DFT results

When Sn2Si3Ge5C10 in C2 is calculated with r2SCAN, the volumetric mass density is 5.485 g/cc, the mean nearest-neighbour (NN) spacing is 1.964 angstrom, the a-axis lattice constant is 4.593 angstrom, the lattice constant b is 23.11 angstrom, the cell length c is 4.592 angstrom and the lattice angle β of the conventional cell is 90.00 °.
When coloradoite (HgTe) is calculated with Stillinger-Weber (force field), the cell volume per atom is 33.7 Å³ per atom. Experiment gives it a volume of 33.70 Å³/atom (diffraction).
When ZrTiCoSi2 in I-4m2 is calculated with PET-OMat-S (machine-learned potential), the cell volume per atom is 15.3 Å³ per atom.
When the (100) facet of LuOs2Si2 in I4/mmm (d_slab = 4.1 Å) is calculated with r2SCAN, the calculated energy gap is 0.00 eV.
We ran LDA on a 2D sheet of beta-Bi2Pd (2-layer stack) and found that its calculated energy gap is 0.00 eV. In the lab, bulk Bi2Pd (I4/mmm) shows a band gap of 0 eV (a metal, no gap).
When C54-TiSi2 is calculated with PBE, the cell volume per atom is 14.2 Å³ per atom. As measured, it has a volume of 14.14 Å³/atom (diffraction).
When a 2D sheet of alpha-GeSe in Pnma (2-layer stack) is calculated with RPBE (remark: doubtful), the orientationally averaged effective hole mass (harmonic average) is 0.213 m_e.
When the (100) facet of MnFeGe4 in I422 (d_slab = 11.9 Å) is calculated with PBE, the work function is 4.47 eV.
When substitutional Fe on the W site in WMoSe3Te in P3m1 (sublattice concentration 1/4) is calculated with rev-vdW-DF2, the energy of substitution is 1.33 eV.
We ran PBE on substitutional Si on the Ga site in InGa2P3 in I-4m2 (sublattice concentration 1/10) (remark: doubtful: it includes the strain energy of another functional's geometry) and found that its energy of substitution is 1.40 eV.
When the (010) surface of β-FeB in Pnma (5.9 Å film) is calculated with PBEsol, the net spin moment is 0.63 Bohr magnetons per atom.
When Al3In2BN6 in P1 is calculated with PET-OMat-S (machine-learned potential), the isotropic aggregate VS is 4.660 km s⁻¹ and the Debye temperature from elastic constants is 690.0 K.
We ran PBE on a thin film exposing the (100) face of HfTiSi2 (~7 Å thick, indexed on the ordered crystal's axes, outermost Ti replaced by V) and found that its work function is 4.00 eV.
We ran r2SCAN on CoAg in R-3m and found that its electronic density of states near the Fermi level (within about 0.4 eV) is 0.602 states/eV per atom, its spin polarisation near the Fermi level is -56.38 % and its maximum site-projected spin moment is 2.011 μB.
We ran PBE+D3(BJ) on substitutional Ta on the Sn site in SnSSe in P-3m1 (doped with 25% tantalum) and found that its a-axis lattice constant is 3.662 angstrom, its cell length c is 11.86 angstrom, its mean distance between the dopant and its 6 nearest neighbours is 2.583 angstrom and its per-atom volume change ΔV/V0 is -3.996 %.
When Cs5RbO2Br2 in I4/mmm is calculated with MACE-MPA-0 (machine-learned potential), the ΔEf is -1.36 eV per atom.